Simulation summary

Ru2ZrSi (Fm-3m, #225)
functional: DFT-PBEsol
polycrystalline Poisson's ratio ν (Hill average): 0.305
polycrystalline longitudinal elastic wave velocity vl: 6.468 km s⁻¹
S-wave velocity of the polycrystalline material: 3.423 km s⁻¹
Debye temperature (elastic): 466.8 K

zinc-blende GaN (F-43m, #216), pressure: 12 GPa
functional: DFT-r2SCAN
polycrystalline Poisson's ratio ν (Hill average): 0.298
polycrystalline longitudinal elastic wave velocity vl: 7.780 km s⁻¹
S-wave velocity of the polycrystalline material: 4.170 km s⁻¹
Debye temperature (elastic): 626.6 K
experiment: GaN (P63mc) at ambient pressure: Poisson's ratio 0.18 (single crystal, 298 K), longitudinal speed of sound 7.8 km/s (from the single-crystal elastic constants), transverse speed of sound 4.44 km/s (from the single-crystal elastic constants), Debye temperature 600 K (298 K)